Simulation summary

Formula & Space group & Case & experimental value & Theory & Result \\
\hline
Ni3Te4 & R-3m & at 10 GPa & - & DFT (r2SCAN) & a 3.669 Å; c lattice constant 33.17 Å; mass density 8.843 g cm⁻³; average nearest-neighbor distance ⟨dNN⟩ 2.531 Å; distance from tellurium to the closest atom in its first coordination shell 2.489 Å; longest center-to-vertex distance in the Te coordination polyhedron 2.609 Å \\
Zr2TiWSi4 & Pm & +2.25% biaxial strain in the (001) plane & - & DFT (r2SCAN) & a 5.232 Å; cell parameter along the b axis 3.825 Å; c lattice constant 6.529 Å; mass density 6.697 g cm⁻³; average nearest-neighbor distance ⟨dNN⟩ 2.561 Å; distance from tungsten to the closest atom in its first coordination shell 2.602 Å \\
cubic vanadium germanide (VGe) & P213 & - & - & DFT (r2SCAN) & a 4.842 Å; mass density 7.229 g cm⁻³; average nearest-neighbor distance ⟨dNN⟩ 2.447 Å \\
rhombohedral Cu-Al compound Cu2Al5 & R-3m & - & - & DFT (r2SCAN) & a 2.777 Å; c lattice constant 45.41 Å; mass density 4.303 g cm⁻³; average nearest-neighbor distance ⟨dNN⟩ 2.639 Å; distance from copper to the closest atom in its first coordination shell 2.581 Å; longest center-to-vertex distance in the Cu coordination polyhedron 2.777 Å \\
monoclinic scandium aluminum gallium nitride (Sc2AlGaN4) & Pm & at p = 20 GPa & - & DFT (PBEsol) & a 6.052 Å; cell parameter along the b axis 3.321 Å; c lattice constant 8.572 Å; mass density 4.677 g cm⁻³; average nearest-neighbor distance ⟨dNN⟩ 1.910 Å; distance from nitrogen to the closest atom in its first coordination shell 1.852 Å \\
tetragonal Ta-Rh-Pt-Zn compound TaRhPtZn & I-4m2 & - & - & DFT (r2SCAN) & a 3.988 Å; c lattice constant 7.487 Å; mass density 15.18 g cm⁻³; average nearest-neighbor distance ⟨dNN⟩ 2.735 Å \\
monoclinic C7H8N4Te & P21 & - & - & HSE06+D3 & a 4.505 Å; cell parameter along the b axis 5.685 Å; c lattice constant 17.49 Å; mass density 2.046 g cm⁻³; average nearest-neighbor distance ⟨dNN⟩ 1.207 Å; angle β between the conventional lattice vectors a and c 88.74 degrees \\
Au2CuIn2 & C2/m & - & - & DFT (PBEsol) & a 4.515 Å; cell parameter along the b axis 4.413 Å; c lattice constant 9.170 Å; mass density 12.63 g cm⁻³; average nearest-neighbor distance ⟨dNN⟩ 2.723 Å; angle β between the conventional lattice vectors a and c 98.70 degrees \\
HfMgTi2Bi2 & I4mm & - & - & DFT (r2SCAN) & a 4.319 Å; c lattice constant 14.44 Å; mass density 8.831 g cm⁻³; average nearest-neighbor distance ⟨dNN⟩ 2.969 Å \\
hexagonal Mg-Ir-Pt-Al compound Mg4IrPtAl2 & P-6m2 & (0001)-plane biaxial strain: +1% & - & DFT (r2SCAN) & a 4.366 Å; c lattice constant 8.591 Å; mass density 6.306 g cm⁻³; average nearest-neighbor distance ⟨dNN⟩ 2.679 Å; distance from platinum to the closest atom in its first coordination shell 2.520 Å; longest center-to-vertex distance in the Pt coordination polyhedron 2.520 Å \\
Ba2CuFeO3S & P4/nmm & - & - & DFT (r2SCAN) & a 4.010 Å; c lattice constant 16.51 Å; mass density 5.931 g cm⁻³; average nearest-neighbor distance ⟨dNN⟩ 2.262 Å; distance from oxygen to the closest atom in its first coordination shell 1.891 Å; longest center-to-vertex distance in the O coordination polyhedron 2.034 Å \\
orthorhombic Ag-Co compound Ag4Co & Ibam & uniaxially strained by -0.75% along [100] & - & DFT (PBEsol) & a 5.429 Å; cell parameter along the b axis 12.48 Å; c lattice constant 4.670 Å; mass density 10.29 g cm⁻³; average nearest-neighbor distance ⟨dNN⟩ 2.588 Å; distance from silver to the closest atom in its first coordination shell 2.588 Å \\
orthorhombic scandium telluride (ScTe2) & Immm & uniaxially strained by +1.5% along [010] & - & DFT (r2SCAN) & a 3.984 Å; cell parameter along the b axis 6.057 Å; c lattice constant 13.82 Å; mass density 5.979 g cm⁻³; average nearest-neighbor distance ⟨dNN⟩ 2.922 Å; distance from scandium to the closest atom in its first coordination shell 2.889 Å \\
monoclinic Nb-Mo-Ru-Co compound NbMoRu2Co2 & Cm & - & - & DFT (r2SCAN) & a 5.394 Å; cell parameter along the b axis 8.528 Å; c lattice constant 7.111 Å; mass density 10.53 g cm⁻³; average nearest-neighbor distance ⟨dNN⟩ 2.560 Å; angle β between the conventional lattice vectors a and c 101.0 degrees \\
orthorhombic Nb-Ag compound Nb5Ag & Cmmm & uniaxially strained by +0.8% along [001] & - & DFT (r2SCAN) & a 4.668 Å; cell parameter along the b axis 13.50 Å; c lattice constant 3.398 Å; mass density 8.881 g cm⁻³; average nearest-neighbor distance ⟨dNN⟩ 2.800 Å; distance from silver to the closest atom in its first coordination shell 2.887 Å \\
NiPtCu6 & P4/nmm & - & - & DFT (r2SCAN) & a 3.675 Å; c lattice constant 14.05 Å; mass density 11.11 g cm⁻³; average nearest-neighbor distance ⟨dNN⟩ 2.526 Å \\
monoclinic W-Mo-Ni compound W2Mo3Ni & Cm & - & - & DFT (r2SCAN) & a 9.097 Å; cell parameter along the b axis 2.629 Å; c lattice constant 8.550 Å; mass density 13.08 g cm⁻³; average nearest-neighbor distance ⟨dNN⟩ 2.625 Å; angle β between the conventional lattice vectors a and c 117.5 degrees \\
rhombohedral scandium indium tin selenide (Sc3In3SnSe8) & R-3m & at p = 4 GPa & - & DFT (r2SCAN) & a 7.721 Å; c lattice constant 21.44 Å; mass density 5.534 g cm⁻³; average nearest-neighbor distance ⟨dNN⟩ 2.755 Å; distance from indium to the closest atom in its first coordination shell 3.030 Å; longest center-to-vertex distance in the In coordination polyhedron 3.051 Å \\
tetragonal yttrium disilicide & - & - & a = 4.04, c = 13.42 Å (alpha-ThSi2 type), density = 4.39 g/cm³ (tetragonal, theoretical density) & DFT (r2SCAN) & a 3.977 Å; c lattice constant 14.55 Å; mass density 4.187 g cm⁻³; average nearest-neighbor distance ⟨dNN⟩ 2.582 Å \\
hexagonal URe2 & - & uniaxially strained by +2% along [0001] & unstrained URe2 (P63/mmc): a = 5.433, c = 8.561 Å (diffraction) & DFT (r2SCAN) & a 5.473 Å; c lattice constant 8.314 Å; mass density 18.80 g cm⁻³; average nearest-neighbor distance ⟨dNN⟩ 2.650 Å; distance from uranium to the closest atom in its first coordination shell 2.676 Å; longest center-to-vertex distance in the U coordination polyhedron 2.676 Å \\
monoclinic Ge2 Se3 Sn4 Te3 & P2/m & at p = 2 GPa & - & DFT (r2SCAN) & a 7.285 Å; cell parameter along the b axis 4.233 Å; c lattice constant 10.44 Å; mass density 6.395 g cm⁻³; average nearest-neighbor distance ⟨dNN⟩ 2.939 Å; distance from tellurium to the closest atom in its first coordination shell 2.947 Å \\
rhombohedral Cd1 Ga1 S1 Sb1 & R3m & - & - & hybrid DFT (HSE06) & a 4.269 Å; c lattice constant 20.77 Å; mass density 5.104 g cm⁻³; average nearest-neighbor distance ⟨dNN⟩ 2.480 Å \\
SnPtO4 & P2/m & - & - & DFT (PBEsol) & a 4.598 Å; cell parameter along the b axis 3.203 Å; c lattice constant 4.674 Å; mass density 9.114 g cm⁻³; average nearest-neighbor distance ⟨dNN⟩ 2.010 Å; angle β between the conventional lattice vectors a and c 90.48 degrees \\
CaFeSb2O6 & R3 & - & - & DFT (PBEsol) & a 5.458 Å; c lattice constant 15.31 Å; mass density 5.493 g cm⁻³; average nearest-neighbor distance ⟨dNN⟩ 2.078 Å \\